ScNb2Pt6Ni3 (C2/m); PBEsol; cell volume per atom: 14.4 Å3/atom
NaLi2Nb3O6 (Cm); PET-OMAD-S (machine-learned potential); cell volume per atom: 10.1 Å3/atom
Ca2AgCuAs2 (P-6m2); PBEsol; cell volume per atom: 20.6 Å3/atom
Ag2CuAsTe4 (I-4), +2% biaxial strain in the (110) plane; PET-OMAD-S (machine-learned potential); cell volume per atom: 29.5 Å3/atom
Hf2ZrRh (P4/mmm); PBEsol; cell volume per atom: 19.1 Å3/atom
ZnGeO3 (Amm2), +0.8% uniaxial strain along [010]; r2SCAN; cell volume per atom: 14.2 Å3/atom
RuAgGaAl (F-43m); MACE-MPA-0 (machine-learned potential); cell volume per atom: 14.6 Å3/atom
ZrAuZn4 (P6/mmm); PBEsol; cell volume per atom: 15.6 Å3/atom
CdGaAsS (R3m); BEEF-vdW; cell volume per atom: 25.2 Å3/atom
alpha-NaAlO2 (R-3m); r2SCAN; cell volume per atom: 9.4 Å3/atom
Li3PTeSe3 (Cm), -0.75% biaxial strain in the (100) plane; BLYP; cell volume per atom: 26.1 Å3/atom
LaAlSe2 (P21/m); PET-MAD-S 1.6+D3(BJ) (machine-learned potential); cell volume per atom: 24.2 Å3/atom
Li2AlF5 (P4/mmm); r2SCAN; cell volume per atom: 12.1 Å3/atom
TaRu2Co (P4/mmm); r2SCAN; cell volume per atom: 13.6 Å3/atom
HfTiAu2 (P4mm); PET-MAD-S 1.6 (machine-learned potential); cell volume per atom: 18.1 Å3/atom
GaAlSb2 (R3m), at 2 GPa; r2SCAN; cell volume per atom: 28.2 Å3/atom
Pb2Sn2SeTe3 (R3m), +1% biaxial strain in the (0001) plane; PBEsol; cell volume per atom: 31.2 Å3/atom
CaHfO3 (R-3); optB86b-vdW; cell volume per atom: 13.4 Å3/atom
La2IrNi2 (Immm); vdW-DF3-opt1; cell volume per atom: 19.3 Å3/atom
Mo2SiGe (Amm2); LAK; cell volume per atom: 15.1 Å3/atom
fluorite-type SiO2; PET-OMAD-S (machine-learned potential); cell volume per atom: 7.8 Å3/atom; vs observed: SiO2 (P3121): volume 12.58 Å³/atom (diffraction)
K2HgF5 (P4/mmm); PBEsol; cell volume per atom: 19.6 Å3/atom
MoS3 (Pnma); r2SCAN+rVV10; cell volume per atom: 24.5 Å3/atom
Ag2GeTe2O (Cmc2_1); HSE06; cell volume per atom: 26.9 Å3/atom
Zr3PbO8 (C222); PBEsol; cell volume per atom: 14.7 Å3/atom
KInCl4 (I-4); PBEsol; cell volume per atom: 32.5 Å3/atom
Mg4Bi2O (I4/mmm); r2SCAN+rVV10; cell volume per atom: 20.1 Å3/atom
CoAu3 (P4/mmm); AM05 (remark: not the ground state); cell volume per atom: 15.6 Å3/atom
CuGe2Sb3 (Cm); r2SCAN; cell volume per atom: 27.7 Å3/atom
ZnIn2SiN4 (I-42m); r2SCAN-L; cell volume per atom: 12.9 Å3/atom
In2Ga2Sb3As (P3m1); PBEsol; cell volume per atom: 30.0 Å3/atom
SnSi2 (I-4m2), at 4 GPa; PBEsol; cell volume per atom: 23.2 Å3/atom